Simulation summary

At the PBEsol level, Al1 Ga2 In3 N6 (space group No. 157) (-1.5% [0001] uniaxial strain) shows a hole effective mass mh* harmonically averaged over directions of 0.276 mₑ, an elastic strain energy of 2.455 meV/atom and a tension-positive uniaxial stress of -3.937 GPa. At the PBE level, Ag3 Cu9 Sn4 (space group No. 6) shows a unit-cell parameter a of 5.770 Å, a b of 4.450 Å, a lattice parameter c of 9.903 Å, a density ρ of 8.950 g cm⁻³, an average nearest-neighbor distance of 2.685 Å and an interaxial angle β in the conventional cell of 91.07 deg. At the LDA level, Al2 Co1 Ru1 (space group No. 123) (cell parameters taken from RuRhAl₂) shows a N(E) within ~0.2 eV of EF of 0.628 states/eV per atom, an average Fermi velocity of 3.892 10⁵ m/s and a max. atomic spin moment ms of 0.000 μ_B. At the PBE level, Ce2 In2 Li1 Zn1 (space group No. 187) shows a volume per atom of 23.7 Å³ per atom. As measured, unstrained SnSe2 (hexagonal layered, P-3m1) has a = 3.81, c = 6.133 Å (powder X-ray diffraction). As measured, unstrained SnSe2 (trigonal, P-3m1) has a density of 6.01 g/cm³. At the PBE+D3(BJ) level, 1T-SnSe2 (space group P-3m1) (+1% uniaxial strain along [1-100]) shows a unit-cell parameter a of 3.868 Å, a lattice parameter c of 5.979 Å, a density ρ of 5.965 g cm⁻³, an average nearest-neighbor distance of 2.732 Å, a minimum distance from Sn to its nearest neighbors of 2.732 Å and a maximum distance from Sn to its first-shell neighbors of 2.744 Å. According to PBEsol, Ba2 Fe1 O6 V1 (space group No. 25) (-2.4% [100] uniaxial strain) has a volume per atom of 12.4 Å³ per atom. At the PBEsol level, Cd1 Mg1 S4 Zn2 (space group No. 156) (biaxially strained by -0.75% in the (0001) plane) shows a conduction-band effective mass of 0.18 mₑ. At the PET-OMat-S (machine-learned potential) level, PbSi2 (space group P3m1) (on the lattice of SnSi2) shows an elastic stiffness c44 of 25.34 GPa. As measured, unstrained BN (hexagonal (α-BN), P63/mmc) has a band gap of 6.0 eV (approximate). At the HSE06@PBE level, h-BN (space group P63/mmc) (+2.4% uniaxial strain along [11-20]) shows a calculated band gap of 4.69 eV. At the PBE level, As1 Bi1 F12 Li2 (space group No. 2) shows a maximum distance from Li to its first-shell neighbors of 2.132 Å. According to PBE+D3(BJ), ordered GaTe₀.₅Se₀.₅ (space group No. 187) (8 GPa) has a volume per atom of 23.2 Å³ per atom. At the PBE level, Al2 Ga1 N6 Sc2 Y1 (space group No. 5) (4 GPa) shows a calculated band gap of 1.24 eV. At the PBEsol level, Pb1 Te3 Tl4 (space group No. 140) shows a formation energy per atom of -0.29 eV/atom. According to r2SCAN, Fe1 O4 Os1 (space group No. 12) has a max. atomic spin moment ms of 3.960 μ_B. At the PBEsol level, Ni3 Rb2 S4 (space group No. 69) (-0.75% [010] uniaxial strain) shows a conduction-band effective mass of 1.06 mₑ. According to PBEsol, CdZn2Sc2O6 (space group R3m) has a conduction-band effective mass of 0.31 mₑ. According to WC, O6 Pb1 Sr2 Zr1 (space group No. 123) has a volume per atom of 14.8 Å³ per atom. At the r2SCAN level, Ba3TiMn2O9 (space group Cmm2) shows a magnetic moment of 0.40 μ_B/atom. According to PET-OMat-S (machine-learned potential), Hg1 S1 Se1 Te2 Zn3 (space group No. 8) has a VRH shear modulus G of 20.76 GPa, a polycrystalline Young's modulus (Hill) of 54.04 GPa, a Poisson's ratio from the Hill-averaged bulk and shear moduli of 0.301, an aggregate compressional wave velocity VP of 3.548 km s⁻¹, a polycrystalline transverse sound velocity of 1.891 km s⁻¹ and a Debye temperature (elastic) of 209.0 K. At the LAK level, InWO3 (space group Pm-3m) (started as Pm-3m) (remark: doubtful: it includes the strain energy of another functional's geometry) shows a formation energy per atom of -1.71 eV/atom. According to PBEsol, Cd1 Mg2 O6 Zn3 (space group No. 156) (biaxially strained by +2.4% in the (112̄0) plane) has a unit-cell parameter a of 3.092 Å, a lattice parameter c of 15.39 Å, a density ρ of 6.032 g cm⁻³, an average nearest-neighbor distance of 2.146 Å, a minimum distance from Mg to its nearest neighbors of 2.114 Å and a maximum distance from Mg to its first-shell neighbors of 2.169 Å. At the r2SCAN level, Al3 Ga2 P1 Sb4 (space group No. 160) (biaxially strained by -1% in the (0001) plane) shows an elastic strain energy of 2.406 meV/atom and an average in-plane normal stress (+ tensile, − compressive) of -1.383 GPa. At the PBE+D4 level, Li2Ga2SeTe3 (space group Fmm2) (at 4.5 GPa) shows a volume per atom of 22.0 Å³ per atom. According to rev-vdW-DF2, As1 B2 Ga2 N3 (space group No. 25) (2 GPa) has a conduction-band effective mass of 0.50 mₑ. According to PBEsol, AgAu2In3 (space group P3m1) has a N(E) within ~0.2 eV of EF of 0.428 states/eV per atom. In the lab, unstrained GeSe (Pnma) shows a smallest direct gap of 1.15 eV (single crystal, room-temperature absorption). According to LDA (VWN), α-GeSe (space group No. 62) (+1.5% [001] uniaxial strain) has a calculated min. direct gap of 0.776 eV. According to PBE, Zr2InC MAX phase (space group P63/mmc) has a N(E) within ~0.2 eV of EF of 0.286 states/eV per atom. According to r2SCAN+rVV10, Co1 Cu1 Nb1 (space group No. 74) (remark: doubtful: the cells may be in different spin or electronic states, so their differences needn't come from the stated change) has a N(E) within ~0.2 eV of EF of 0.930 states/eV per atom. According to LDA, Al3 Ni1 Pt1 (space group No. 156) (remark: doubtful: it includes the strain energy of another functional's geometry) has a formation energy per atom of -0.82 eV/atom. At the MACE-MPA-0 (machine-learned potential) level, Heusler TiRu₂Al (space group No. 225) shows a volume per atom of 14.3 Å³ per atom. Measurements on ZnS (P63mc) find a C33 of 140.8 GPa, a C44 of 28.6 GPa and a Poisson's ratio of 0.31 (single crystal). Measurements on ZnS (phase not stated) find a longitudinal speed of sound of 5.47 km/s and a Debye temperature of 315 K. Measurements on ZnS (sphalerite, F-43m) find a transverse speed of sound of 2.56 km/s. According to PBE, wurtzite ZnS (space group No. 186) has an elastic stiffness c33 of 133.4 GPa, an elastic stiffness c44 of 27.53 GPa, a Poisson's ratio from the Hill-averaged bulk and shear moduli of 0.296, an aggregate compressional wave velocity VP of 5.293 km s⁻¹, a polycrystalline transverse sound velocity of 2.847 km s⁻¹ and a Debye temperature (elastic) of 347.3 K. At the PET-MAD-S 1.6 (machine-learned potential) level, HfSn3Se8 (space group Pm-3m) (at 4 GPa) shows a volume per atom of 23.8 Å³ per atom.